Calculated properties

Q: What does SevenNet-0 (machine-learned potential) give for hexagonal GaInO3 (remark: without LO-TO splitting)?
A: The top optical phonon is 603 cm⁻¹.

Task: estimate the DFT (PBEsol) result for Sn7C (P3m1).
Answer: volume 30 Å³ per atom

Task: estimate the DFT (PBE) result for ilmenite sodium metaantimonate (R-3) (+1.2% biaxial strain parallel to (0001)).
Answer: energy relative to the unstrained cell 3.007 meV/atom and mean in-plane stress, positive in tension 3.144 GPa

Task: estimate the DFT (PBEsol) result for cubic perovskite CsCaF3 (Pm-3m) (+2.25% shear strain between [110] and [001]).
Answer: mean distance to the nearest neighbour 2.430 Å, shortest distance from F to its first shell of neighbours 2.249 Å and longest distance from F to its first shell of neighbours 2.249 Å

Q: What does MACE-MPA-0 (machine-learned potential) give for HfMoN2 (P-3m1)?
A: The lowest optical phonon at the zone centre (negative if imaginary) is 115.8 cm⁻¹.

Task: estimate the DFT (PBEsol) result for B2AsSb (R3m) (-1% uniaxial strain along [0001]).
Answer: energy relative to the unstrained cell 1.422 meV/atom and uniaxial stress, positive in tension -2.795 GPa

Q: What does DFT (PBE) give for FePtCo (P3m1)?
A: The energy of formation is 0.0 eV per atom.

Experiment gives unstrained ZrS2 (C6, P-3m1) a band gap of 1.68 eV (indirect).
Q: What does B3LYP give for ZrS2 (zirconium(IV) sulfide) (P-3m1) (-0.5% biaxial strain parallel to (0001))?
A: The computed band gap is 1.8 eV.

Experimentally, InSe (γ, R3m) has a bulk modulus of 24 GPa (single crystal, single-crystal XRD).
Q: What does PBE+D3(BJ) give for epsilon-InSe (P-6m2)?
A: The bulk modulus is 28 GPa.

In experiments on unstrained ZrN (Fm-3m), the bulk modulus is 216 GPa (single crystal, from measured single-crystal elastic constants).
Q: What does DFT (PBEsol) give for ZrN (zirconium mononitride) (P63/mmc) (keeping the NbN lattice)?
A: The bulk modulus is 418 GPa.

Q: What does LAK give for Cu2NiPt (C2/m)?
A: The density of states within about 0.2 eV of the Fermi level is 0.534 states/eV per atom and the mean Fermi velocity is 5.185 10⁵ m/s.

Task: estimate the GFN1-xTB (tight binding) result for Co3NiSi8 (C2/m).
Answer: volume 14 Å³ per atom

Task: estimate the PET-OMAD-S (machine-learned potential) result for NiSi2Ti (P4/mmm) (-0.75% biaxial strain parallel to (110)).
Answer: volume 12 Å³ per atom

Task: estimate the PBE+U result for Cd2GdNi4 (I4/mcm).
Answer: net moment 1.0 μB per atom

Q: What does DFT (PBE) give for LaLiTi2O6 (P4/mmm)?
A: The shear modulus (Hill average) is 85.47 GPa, the Young's modulus (Hill average) is 221.3 GPa, the elastic constant C11 is 321.5 GPa, the elastic constant C12 is 88.59 GPa and the elastic constant C13 is 123.4 GPa.

Q: What does PBE+U give for CrMgNiO4 (Pmmn)?
A: The largest spin moment on one atom is 2.840 μB.